Simulation summary

GGA-PBEsol predicts that cubic PbF₂ in Fm3̄m has a volume of 17.1 Å³ per atom. Experimentally, it has a volume of 18.02 Å³/atom (diffraction).
GGA-PBEsol gives 3R-CuAlO₂ (+1.5% [112̄0] uniaxial strain) an electron effective mass of 0.68 electron masses.
GGA-PBEsol gives FeB-type TiSi in Pnma an elastic Debye temperature of 664.0 K.
GGA-PBEsol gives cubic ScAg₂Al in Fm3̄m a bulk modulus of 107 GPa.
AM05 predicts that half-Heusler TiNiGe in F4̄3m (at 3 GPa) has a hole mass (harmonic mean over directions) of 0.883 m_e.
GGA-PBEsol gives rock-salt MgSe in Fm3̄m a theoretical band gap of 1.77 eV. As measured, MgSe (zinc blende, F-43m) has a band gap of 4.05 eV (300 K).
GGA-PBEsol predicts that trigonal InGaN₂ in P3m1 (remark: without LO-TO splitting) has a highest zone-center phonon of 646 cm⁻¹.
GW (G0W0 from PBE) gives tetragonal InAlP₂ in P4̄m2 (+1.6% [110] uniaxial strain) a theoretical smallest direct gap of 2.442 eV. As measured, In0.5Al0.5P (zincblende random alloy, F-43m) has a smallest direct gap of 2.6 eV (film, low-temperature optical absorption).
GGA-PBE gives tetragonal TiAgAl₂ in P4/mmm a resistivity times mean free path, ρλ (in the basal plane) of 18.11 10⁻¹⁶ Ω m² and a resistivity times mean free path, ρλ (along c) of 10.25 10⁻¹⁶ Ω m².
r²SCAN gives trigonal PdAuInSb in P3m1 a formation energy of -0.35 eV per atom.
GGA-PBEsol gives trigonal NbMoCN in P3m1 an elastic constant C13 of 161.7 GPa, an elastic constant C33 of 817.5 GPa, an elastic constant C44 of 243.6 GPa, a Drude plasma energy (mean over directions) of 2.562 eV, a Drude plasma energy (in the basal plane) of 2.748 eV and a Drude plasma energy (along c) of 2.145 eV.
HSE06 predicts that LiO3Br in R3m has a theoretical band gap of 5.34 eV.